compound  space group  case  method  remark  result  observed
α-quartz silica  P3₁21  Liᵢ⁰ defect, supercell size: 27 atoms, chemical potential limit: Si-rich  DFT-PBEsol  -  formation energy 1.3 eV  -
HfZrTiN₃  P3m1  V_Zr⁰ defect, relative to the pure elements, supercell of 24 atoms  MS2  doubtful: it includes the strain energy of another functional's geometry  formation energy 2.7 eV  -
PbSnO₃ (lead metastannate)  R3c  -  DFT-PBEsol  -  volume 14 Å³ per atom  PbSnO3 (Fd-3m): volume = 15.39 Å³/atom (diffraction)
ordered Mg₀.₄Zn₀.₆O  Cm  Ag_Zn defect (site 3 of 3), 1/9 substitution  DFT-PBEsol  doubtful: it relaxed to a cell whose proportions differ from the given one's by over 8%  substitution energy 3.9 eV  -
CoFe(010) slab  P2₁/m  16.0 Å thick film  PW91  doubtful: it includes the strain energy of another functional's geometry  surface energy 2.3 J/m²  -
ordered CuIn₀.₅Al₀.₅O₂  P1̄  -  DFT-PBE  -  lattice constant a 3.097 Å; lattice constant b 5.490 Å; lattice constant c 6.027 Å  -
In₃Se₂S  Cm  sheet, number of layers: 1  PBE0@PBE  doubtful  electron affinity 3.9 eV  -
LaNiZn(101̄0) slab  P6̄2m  6.3 Å thick film  DFT (LDA)  doubtful: it includes the strain energy of another functional's geometry  surface energy 1.4 J/m²  -
β-silicon nitride  -  -  optB88-vdW  doubtful: it includes the strain energy of another functional's geometry  formation energy -1.3 eV per atom  formation enthalpy = -828 kJ/mol (powder, 298.15 K, fluorine combustion calorimetry)
ferroelectric lithium niobate(112̄0) slab  -  10.4 Å thick film  DFT-PBE  -  electron affinity 3.5 eV  LiNbO3 (R3c): electron affinity = 1.5 eV
WMo₂S₃Se₃  Cm  -  rev-vdW-DF2  doubtful: it includes the strain energy of another functional's geometry  formation energy -0.8 eV per atom  -
ordered YSc₀.₅Al₀.₅N₂  P2/m  V_Al⁰ defect, relative to the pure elements, supercell of 32 atoms  RPBE  doubtful: it includes the strain energy of another functional's geometry  formation energy 6.9 eV  -
monoclinic GaTe  C2/m  sheet, 1 layer  HSE06@PBE  -  ionization potential 5.3 eV  GaTe (C2/m): ionisation energy = 4.95 eV
Ni₂MnGa  -  (100) film, ~8 Å slab cut parallel to the {110} planes of the tetragonal parent structure  DFT-PBEsol  -  density of states within about 0.2 eV of the Fermi level 0.753 states/eV per atom; spin polarisation near the Fermi level -8.55 %; largest spin moment on one atom 3.749 μB  -
Al₆Te₃Se₂S  -  sheet  MACE-MPA-0 (machine-learned potential)  -  mean in-plane Young's modulus of the sheet 49.16 N/m  -
MnTiSb₂  P3̄m1  -  DFT-PBE  -  formation energy -0.2 eV per atom  -